| Compound | Symmetry | Case | Functional | Remark | Result | expt. |
|---|---|---|---|---|---|---|
| MgAl6O10 | Cm, No. 8 | - | DFT-r2SCAN | - | density 3.63 g/cm³; energy above competing phases 38 meV/atom; cohesive energy 6.29 eV/atom | - |
| Li5Zn2N3 | R-3m, No. 166 | gap: HSE06, wavelength: 589, thickness: 500 | r2SCAN with independent particles and HSE06's gap | - | spread of the onset of absorption between polarisations 0.66 eV; absorption coefficient at 589 nm 3.92 per μm; limiting solar efficiency of a film 500 nm thick 18.3 %; electronic permittivity by independent particles 5.61 | - |
| Fe3Ir | Fm-3m, No. 225 | - | DFT-r2SCAN | - | bulk modulus 222 GPa | - |
| Sr6Ru5O18 | P3, No. 143 | - | DFT-r2SCAN | - | density 5.86 g/cm³; energy above competing phases 16 meV/atom; cohesive energy 5.28 eV/atom | - |
| NbCoP | Pnma | (013) surface | DFT-r2SCAN | - | work function 4.20 eV | - |
| FeSiB (11-1) | C2/m, No. 12 | - | DFT-r2SCAN | - | surface energy 1.80 J/m² | - |
| Ni5Ge3 (021) | C2/c, No. 15 | spin-restricted | DFT-r2SCAN | - | surface energy 1.55 J/m² | - |
| BaHf6Ta2Sb4S24 | P-31m, No. 162 | - | a learned potential, on slabs that it relaxed and DFT didn't | - | mean surface energy of the equilibrium shape, from slabs that a learned potential relaxed and DFT didn't 0.29 J/m²; share of the equilibrium shape on its main form of face, from slabs that a learned potential relaxed and DFT didn't 41 %; flatness of the equilibrium shape, from slabs that a learned potential relaxed and DFT didn't 2.96; elongation of the equilibrium shape, from slabs that a learned potential relaxed and DFT didn't 1; sphericity of the equilibrium shape, from slabs that a learned potential relaxed and DFT didn't 0.74 | - |
| HfCo5 | F-43m, No. 216 | - | DFT-r2SCAN | - | volume 12.5 Å³ per atom | - |
| L21 Co2TiAl | - | - | DFT-r2SCAN | - | formation energy -0.60 eV per atom | formation enthalpy -220 kJ/mol (powder, 298 K, high-temperature direct synthesis calorimetry) |
| r-TiAl2 (114) | - | - | DFT-r2SCAN | - | surface energy 1.80 J/m² | - |
| Ga3Ge | Fm-3m, No. 225 | - | r2SCAN+rVV10 | - | volume 18.1 Å³ per atom | - |
| Cu3PSe2S2 | C2, No. 5 | - | DFT-r2SCAN | - | net magnetic moment 0.00 μB per atom | - |
| trizinc dinitride | P6_3mc, No. 186 | - | DFT-r2SCAN | - | density 5.76 g/cm³; energy above competing phases 55 meV/atom; cohesive energy 2.77 eV/atom | Zn3N2 (cubic, Ia-3): density 6.22 g/cm³ (298 K) |
| Lu2WO6 | P4_2/mnm, No. 136 | - | DFT-r2SCAN | - | net magnetic moment 0.00 μB per atom | - |
| BaMn2Bi2 (001) | I4/mmm, No. 139 | - | r2SCAN+rVV10 | - | surface energy 0.59 J/m² | - |
| Li2BaGeTe4 | I-42m, No. 121 | - | r2SCAN+rVV10 | - | bulk modulus 29 GPa | - |
| CaLaAsTe | R3m | - | DFT-HSE06 | - | theoretical band gap 1.26 eV | - |
| TlZnB5O10 | P2_1/c, No. 14 | - | DFT-r2SCAN | - | volume 9.4 Å³ per atom | - |
| CsNi20N4 | Cmmm, No. 65 | - | DFT-r2SCAN | the magnetic order is undecided | largest atomic moment 0.85 μB; magnetisation 0.32 T; size of the spin polarisation at Fermi level 66 %; lead of parallel spins over the best other order 0.0 meV per magnetic atom | - |
| CoGaGe | Pnma | - | DFT-r2SCAN | - | formation energy 0.00 eV per atom | - |
| NaSrP | F-43m, No. 216 | elements: metals | DFT-r2SCAN | - | energy of the cheapest swap of two unlike atoms 0.61 eV | - |
| NaAg2Mg2Ga3S8 | P2, No. 3 | - | DFT-HSE06 | - | formation energy -0.95 eV per atom | - |
| SnGe2O6 | P4_2/mnm, No. 136 | - | DFT-r2SCAN | - | bulk modulus 234 GPa | - |